{"formula": "silver(I) chromate", "sg": "Cmcm", "xc": "PBEsol", "hole eff. mass (directional harmonic avg.) [m_e]": 1.124}
{"formula": "B20 nickel monosilicide", "xc": "PBE", "DOS within ~0.2 eV of EF [states/eV per atom]": 0.338}
{"formula": "MgZnSe2", "sg": "P3m1", "xc": "PBEsol", "formation energy per atom [eV per atom]": -0.92}
{"formula": "CdMnS2", "sg": "Cm", "xc": "PET-OMat-S (machine-learned potential)", "formation energy per atom [eV per atom]": -0.60}
{"formula": "WMoGe2Si2", "sg": "Amm2", "xc": "PBE", "volume [Å³/atom]": 14.5}
{"formula": "AgCuHgI4", "sg": "P222", "xc": "MACE-MPA-0 (machine-learned potential)", "volume [Å³/atom]": 38.0}
{"formula": "stannic oxide", "sg": "P3221", "xc": "SevenNet-0+D3(BJ) (machine-learned potential)", "formation energy per atom [eV per atom]": -1.42, "observed": "SnO2 (tetragonal, P42/mnm): formation enthalpy -577.63 kJ/mol (298 K)"}
{"formula": "LiCaCu4", "sg": "Cmmm", "case": "(100) biaxial strain, ε = +0.5%", "xc": "PBE", "volume [Å³/atom]": 16.3}
{"formula": "CoNiBr4", "case": "2D slab", "xc": "r²SCAN", "E_vac − E_CBM [eV]": 5.22}
{"formula": "KSrCl3", "sg": "P4/mbm", "xc": "PET-OMAD-S (machine-learned potential)", "C44 [GPa]": 7.86, "Hill-averaged Poisson ratio": 0.322}
{"formula": "BaMn2P2", "sg": "I4/mmm", "xc": "PBEsol", "remark": "not the ground state", "net magnetization [μ_B/atom]": 0.00}
{"formula": "AlSb", "sg": "F-43m", "xc": "LDA", "remark": "doubtful", "average high-frequency dielectric constant": 12.48, "n∞ (orientational average)": 3.533, "observed": "electronic permittivity 10 (300 K), refractive index 3.4 (approximate)"}
{"formula": "GeMnO3", "sg": "R-3", "xc": "LDA+U", "net magnetization [μ_B/atom]": 0.60}
{"formula": "NiCu2Al", "sg": "Cmmm", "case": "(010) biaxial strain, ε = +1.5%", "xc": "PBE", "DOS within ~0.2 eV of EF [states/eV per atom]": 0.531, "Fermi velocity averaged over the Fermi surface [10⁵ m/s]": 4.643, "strain energy [meV per atom]": 1.077, "⟨σ∥⟩ (tension positive) [GPa]": 0.781}
{"formula": "Na2Si2O5", "sg": "P4/mmm", "case": "-1% biaxial strain in the (100) plane", "xc": "PBE", "computed energy gap [eV]": 1.14}
{"formula": "indium monoselenide", "case": "2D slab, uniaxially strained in-plane by +1.6%, normal to a shortest lattice vector, remaining dimensions unchanged", "xc": "HSE06@PBE", "computed direct gap Eg,dir [eV]": 1.923}
{"formula": "Sc2GeSiO7", "sg": "Cm", "xc": "PBEsol", "electron effective mass m* [m_e]": 2.21}
{"formula": "KLaHfTiO6", "sg": "F-43m", "xc": "HSE06", "computed energy gap [eV]": 3.89}
{"formula": "barium ruthenate", "sg": "Imma", "case": "at the lattice parameters of SrRuO3", "xc": "LDA", "DOS within ~0.4 eV of EF [states/eV per atom]": 0.741, "spin polarization near the Fermi level [%]": 1.42, "highest spin moment of any atom [Bohr magnetons]": 0.661}
{"formula": "sodium manganese dioxide", "sg": "P-1", "case": "+1% axial strain along [001] at fixed cross-section", "xc": "vdW-DF", "remark": "doubtful: it includes the strain energy of another functional's geometry", "strain energy [meV per atom]": -1.627}
{"formula": "CaCuP", "sg": "P63/mmc", "case": "(0001) biaxial strain, ε = +0.75%", "xc": "PBEsol", "DOS within ~0.2 eV of EF [states/eV per atom]": 0.074, "strain energy [meV per atom]": 1.266, "⟨σ∥⟩ (tension positive) [GPa]": 1.616}
{"formula": "WMoN2", "sg": "P3m1", "case": "+2.4% [11-20] uniaxial strain", "xc": "PET-OMAD-S (machine-learned potential)", "strain energy [meV per atom]": 7.125, "uniaxial tensile stress (negative in compression) [GPa]": 9.696}
{"formula": "In6P5As", "sg": "C222", "xc": "LDA", "hole eff. mass (directional harmonic avg.) [m_e]": 0.073}
{"formula": "LiCuSi", "sg": "P-62m", "xc": "PBEsol", "remark": "without LO-TO splitting", "highest phonon wavenumber at q = 0 (without LO–TO splitting) [cm-1]": 449}
{"formula": "NbWS2Se2", "sg": "P3m1", "case": "(0001) biaxial strain, ε = +2%", "xc": "PBE+D3(BJ)", "out-of-plane strain normal to (0001) [%]": -0.578}
{"formula": "B2NP", "sg": "P3m1", "xc": "r²SCAN", "DOS within ~0.4 eV of EF [states/eV per atom]": 0.167}
{"formula": "Sr2TiMoS6", "sg": "I4/m", "xc": "MACE-MPA-0 (machine-learned potential)", "remark": "without LO-TO splitting", "highest phonon wavenumber at q = 0 (without LO–TO splitting) [cm-1]": 375}
{"formula": "Hf2ZrTiO8", "sg": "Cm", "xc": "PBEsol", "volume [Å³/atom]": 13.3}
{"formula": "B6Sb", "sg": "R-3m", "xc": "MACE-MPA-0 (machine-learned potential)", "isotropic shear modulus μ (Hill approximation) [GPa]": 86.06, "VRH Young's modulus [GPa]": 221.3, "C11 [GPa]": 327.1, "C12 [GPa]": 159.7, "C13 [GPa]": 84.94, "C33 [GPa]": 265.6}
{"formula": "In5AlP4As2", "sg": "P3m1", "xc": "SCAN", "hole eff. mass (directional harmonic avg.) [m_e]": 0.194}
{"formula": "1T-SnSSe", "xc": "r2SCAN+SOC", "computed energy gap [eV]": 0.98, "observed": "SnSSe (alloy, P-3m1): band gap 1.59 eV (nanostructure, diffuse reflectance)"}
{"formula": "Co5Pt2Cu", "sg": "P3m1", "xc": "PBEsol", "computed energy gap [eV]": 0.00}